Calculated properties

* iodine trifluoride (IF$_3$) (No. 63): r²SCAN+rVV10 density 4.54 g cm⁻³, decomposition energy ΔE$_d$ (compound minus competing phases) 107 meV atom⁻¹, energy of cohesion 2.48 eV atom⁻¹
* Li$_5$SbO$_5$ (No. 12): HSE06 calculated bandgap energy 5.20 eV
* Cs2PoBr6 (P-3m1): r²SCAN+rVV10 total magnetic moment per atom 0.00 μB per atom
* InAsO4 (I-4): r2SCAN total magnetic moment per atom 0.00 μB per atom
* Pb2MoO5 (C2/m): rev-vdW-DF2 average volume per atom 17.5 A^3/atom; vs lab value: volume = 17.19 Å³/atom (293 K, diffraction)
* RhPtBe2 (P4/mmm): r2SCAN density 12.07 g cm⁻³, decomposition energy ΔE$_d$ (compound minus competing phases) 34 meV atom⁻¹, energy of cohesion 5.45 eV atom⁻¹, density of states at the Fermi level 0.21 per eV per atom
* Zr$_2$SeBr$_5$ (No. 38): r²SCAN, from the Fermi surface mean plasma frequency 1.89 eV
* ScPbNaS$_3$ (No. 44): r2SCAN density 4.55 g cm⁻³
* Al$_5$AgLi$_2$ (No. 123): r2SCAN electrical resistivity of a square nanowire 8 nm wide at 300 K (r2SCAN) 10.6 μΩ·cm
* Y$_3$PS$_3$ (No. 221): r2SCAN total magnetic moment per atom 0.00 μB per atom
* Tl3NbS4 (I-43m): r²SCAN+rVV10, averaged at 300 K average effective mass of holes 0.95 m_e
* Na2CaRhSi (P4/nmm): r2SCAN density 2.65 g cm⁻³, decomposition energy ΔE$_d$ (compound minus competing phases) 21 meV atom⁻¹, energy of cohesion 3.39 eV atom⁻¹, density of states at the Fermi level 0.38 per eV per atom
* AlFe$_4$B$_4$ (No. 71): r2SCAN average volume per atom 8.6 A^3/atom
* Rh$_3$LaB$_2$ (No. 191): linear response in r²SCAN r2SCAN electron-phonon coupling strength 0.85; vs lab value: electron–phonon coupling constant = 0.43 (hexagonal kagome-layered structure, by McMillan's formula, heat capacity with McMillan formula)
* In3BO3 (P63/m): r2SCAN E$_{form}$ -1.49 eV atom⁻¹
* InScLi$_2$ (No. 225): PBE calculated bandgap energy 0.00 eV
* Dy4O3Cl6 (P-31m), temperature: 300, mass of: Cl, mass: 4.0: Boltzmann equation in r²SCAN+rVV10, with Cl's mass set to 4 κ$_l$,avg (300 K, BTE, r2SCAN, mass of one element modified) 8.15 W/mK, lattice thermal conductivity along the most conductive direction at 300 K (BTE, r2SCAN, atomic mass of one element changed) 11.83 W/mK, minimum over directions of the lattice thermal conductivity κ$_l$ at 300 K from r2SCAN Boltzmann transport with mass substitution on one element 0.78 W/mK, lattice thermal conductivity anisotropy κ$_{max}$/κ$_{min}$ at 300 K with one element's mass changed (BTE, r2SCAN) 15.09, direction-averaged κ$_L$ at 300 K without isotope scattering (r2SCAN phonon BTE, modified atomic mass for one element) 8.24 W/mK, mean relative phonon linewidth at 300 K (BTE, r2SCAN, one element's mass changed) 1.8 %
* Ta4Mo2ZnSn (Pmmm): r2SCAN total magnetic moment per atom 0.00 μB per atom
* Ca3Ga2N4 (C2/c): r²SCAN+rVV10 maximum eigenvalue of the hole effective-mass tensor 1.82 m_e, VB1–VB2 splitting at the VBM 0.28 eV, smallest vertical gap to the next band up among states near the conduction band edge 0.22 eV, smallest energy separation to the next band among states near the valence band maximum 0.19 eV, magnitude of the exchange splitting of the conduction band edge 0.00 eV, abs(E$_v$↑ − E$_v$↓) 0.00 eV
* lead hydroxybromide (Pb(OH)Br) (No. 160): r2SCAN E$_{form}$ -1.13 eV atom⁻¹
* mercury tungstate (HgWO$_4$) (No. 141): HSE06 calculated minimum direct band gap 4.32 eV, density 8.14 g cm⁻³, decomposition energy ΔE$_d$ (compound minus competing phases) 115 meV atom⁻¹; vs lab value: HgWO4 (monoclinic, C2/c): density = 9.212 g/cm³
* elpasolite Cs2KInF6 (Fm-3m): r2SCAN average volume per atom 19.9 A^3/atom
* BaPtAs (P63/mmc): r2SCAN smallest eigenvalue of the plasma frequency tensor 1.15 eV, solar absorption efficiency of a flat surface 51 %, plasmonic FOM (−Re ε/Im ε) at 633 nm 0.52, reflectance at 633 nm 56 %, T$_{vis}$ (daylight, 10 nm thick film) 58 %
* ZnICl (No. 144): r²SCAN+rVV10 static relative permittivity 6.0